Computed values

DFT-r2SCAN run on Mg2GaSbN4 (space group Pmn21, no. 31) finished: bulk modulus B = 143 GPa
DFT-r2SCAN run on AgTe3 (space group I4/mmm, no. 139) finished: bulk modulus B = 50 GPa
DFT-r2SCAN run on DyAlB4 (space group P6/mmm) finished: bulk modulus B = 184 GPa
DFT-r2SCAN run on TiNbO3N (space group P21, no. 4) finished: bulk modulus B = 216 GPa
DFT-r2SCAN run on Ga2O3 (space group Ia-3, no. 206) finished: bulk modulus B = 213 GPa; vs experiment: Ga2O3 (β, C2/m): bulk modulus = 202 GPa
DFT-r2SCAN run on Ca2SnO4 (space group Pbam, no. 55) finished: bulk modulus B = 132 GPa; vs experiment: bulk modulus = 125 GPa (orthorhombic Pb2PtO4-type, 300 K, high-pressure synchrotron powder XRD)
DFT-r2SCAN run on Al3O3(PO4) (space group P31m, no. 157) finished: bulk modulus B = 155 GPa
DFT-r2SCAN run on GdYCu2O4 (space group P-3m1) finished: bulk modulus B = 125 GPa
DFT-r2SCAN run on Ni2Be3Si (space group R3m, no. 160) finished: bulk modulus B = 182 GPa
r2SCAN+rVV10 run on chalcopyrite ZnGeSb2 finished: bulk modulus B = 55 GPa
r2SCAN+rVV10 run on K4(O2)Br2 (space group I4/mmm, no. 139) finished: bulk modulus B = 21 GPa
DFT-r2SCAN run on Na2HoF5 (space group C222, no. 21) finished: bulk modulus B = 56 GPa
DFT-r2SCAN run on Cu3Se2S2 (space group I213, no. 199) finished: bulk modulus B = 54 GPa
r2SCAN+rVV10 run on Cs4SnTe4 (space group P-43n, no. 218) finished: bulk modulus B = 14 GPa
DFT-r2SCAN run on YTaRhIrSb2 (space group I212121, no. 24) finished: bulk modulus B = 144 GPa
r2SCAN+rVV10 run on InBi3 (space group Pm-3m, no. 221) finished: bulk modulus B = 53 GPa
DFT-r2SCAN run on Ni4BeSi (space group P4/mmm, no. 123) finished: bulk modulus B = 225 GPa
DFT-r2SCAN run on CaMgMn2O4 (space group Pc) finished: bulk modulus B = 109 GPa
r2SCAN+rVV10 run on kesterite Ag2CdSnS4 finished: bulk modulus B = 60 GPa
DFT-r2SCAN run on LiTcGa2 (space group Fm-3m, no. 225) finished: bulk modulus B = 126 GPa
DFT-r2SCAN run on Y5Ga2Pb13 (space group P4/mmm, no. 123) finished: bulk modulus B = 55 GPa
r2SCAN+U run on Mn3TiO8 (space group Pm, no. 6) finished: bulk modulus B = 141 GPa
DFT-r2SCAN run on KTl5O3 (space group P31m, no. 157) finished: bulk modulus B = 22 GPa
DFT-r2SCAN run on Zr2MoTc3 (space group Cmcm, no. 63) finished: bulk modulus B = 218 GPa